Simulation summary

At the PBEsol level, rhombohedral ordered Mg0.5Zn0.5O (R3m) (under biaxial strain of +2.4% in the (0001) plane, other dimensions fixed) shows a static dielectric constant of 8.

According to PBEsol, Rb2MnF4 (I4/mmm) (-0.75% biaxial strain in the (001) plane) has a volume of 17 Å³/atom.

According to PET-OMat-S+D3(BJ) (machine-learned potential), B20 CoSi (P2_13) (-3% (001) biaxial strain) (remark: without LO-TO splitting) has a highest zone-center phonon of 494 cm-1. In the lab, unstrained CoSi (B20 cubic, P213) shows a highest zone-centre phonon of 423.4 cm⁻¹ (single crystal, 40 K, inelastic neutron scattering).

According to PBEsol, cubic NiCr2Se4 (Fd-3m) (remark: doubtful: it includes the strain energy of another functional's geometry) has a formation energy of -0.4 eV/atom.

According to r2SCAN, CsCl-type ScPt has an elastic constant C44 of 54.74 GPa, a Poisson's ratio (Hill average) of 0.362, a longitudinal speed of sound in a polycrystal of 4.343 km/s, a transverse speed of sound in a polycrystal of 2.021 km/s and an elastic Debye temperature of 259.5 K. Measurements on ScPt (Pm-3m) find a Debye temperature of 227 K (CsCl type, calorimetric, extrapolated to 0 K).

According to r2SCAN, tetragonal La2CoIn5Ga5 (I-4m2) (+0.5% (100) biaxial strain) has a density of states within about 0.4 eV of the Fermi level of 0.302 states/eV per atom, an energy relative to the unstrained cell of 0.268 meV/atom and a mean in-plane stress, positive in tension of 0.383 GPa.

According to rVV10, hexagonal WS2 (P6_3/mmc) (constrained to the WSe2 lattice) has a lowest optical phonon at the zone centre (negative if imaginary) of 12.67 cm⁻¹.

At the PBEsol level, tetragonal GaSb (P4/mmm) (P = 3 GPa) shows a change in volume of -4.762 %.

According to PBE, trigonal Pb2SnSe3 (P-3m1) has a volume of 29 Å³/atom.

At the r2SCAN level, tetragonal K2NiO2 (I4/mmm) (-3% (001) biaxial strain) shows a lowest optical phonon at the zone centre (negative if imaginary) of 89.37 cm⁻¹.

At the GLLB-SC level, rhombohedral Sr2SiCO6 (R32) shows a calculated smallest direct gap of 7.082 eV.

At the PET-OMat-S (machine-learned potential) level, HgSnSe2 (R-3m) shows a formation energy of -0.3 eV/atom.

According to PET-MAD-S 1.6 (machine-learned potential), Nb5C2N3 (R-3m) has a bulk modulus of 264 GPa.

At the PBE level, tetragonal ordered In0.5Ga0.5N (P4/mmm) (P = 20 GPa) (remark: doubtful) shows a density of states within about 0.2 eV of the Fermi level of 0.065 states/eV per atom.

According to LAK, body-centered cubic Mo (P = 6 GPa) has a volume of 16 Å³/atom. As measured, Mo (Im-3m) at ambient pressure has a volume of 15.58 Å³/atom (diffraction).

According to rVV10, Ag2TeO3 (Pma2) has a density of 6.705 g/cm³, a mean distance to the nearest neighbour of 2.067 Å, a lattice constant a of 10.65 Å, a lattice constant b of 5.108 Å, a lattice constant c of 3.564 Å and a mean distance from the Ag site to its first shell of neighbours of 2.295 Å.

According to mBJ, orthorhombic Ba3SrZr2O8 (Amm2) (remark: doubtful) has an electron effective mass of 0.64 m_e.

At the PBE level, hexagonal MgMn6Ga3As3 (P-6m2) (+1.6% (0001) biaxial strain) shows a lattice constant a of 5.213 Å, a lattice constant c of 8.244 Å, a density of 6.742 g/cm³, a mean distance to the nearest neighbour of 2.570 Å, a shortest distance from Mn to its first shell of neighbours of 2.533 Å and a longest distance from Mn to its first shell of neighbours of 2.682 Å.

At the PET-OMAD-S+D3(BJ) (machine-learned potential) level, monoclinic In2Al2As2SbP (Pm) (+1% (100) biaxial strain) shows a volume of 26 Å³/atom.

At the WC level, an ultrathin sheet of Ti2GeO2 (remark: doubtful) shows a work function of 5.2 eV.

According to PBEsol, cubic NbMg (Pm-3m) (remark: doubtful: the cell is unstable against strain in DFT) has an elastic constant C11 of 39.85 GPa, an elastic constant C12 of 132.6 GPa and an elastic constant C44 of 69.75 GPa.

At the PBEsol level, tetragonal Bi2O2Se (I4/mmm) (-0.8% (001) biaxial strain) shows a lowest optical phonon at the zone centre (negative if imaginary) of 62.48 cm⁻¹.

At the PBEsol level, orthorhombic Nb2O5 (Pmmn) shows a lattice constant a of 3.817 Å, a lattice constant b of 12.89 Å, a lattice constant c of 3.944 Å, a density of 4.547 g/cm³, a mean distance to the nearest neighbour of 1.862 Å and a shortest distance from O to its first shell of neighbours of 1.791 Å. In the lab, Nb2O5 (phase not stated) shows a density of 4.55 g/cm³.

According to PBE, rhombohedral RbAsF6 (R-3) (constrained to the KAsF6 lattice) has a calculated band gap of 5.0 eV.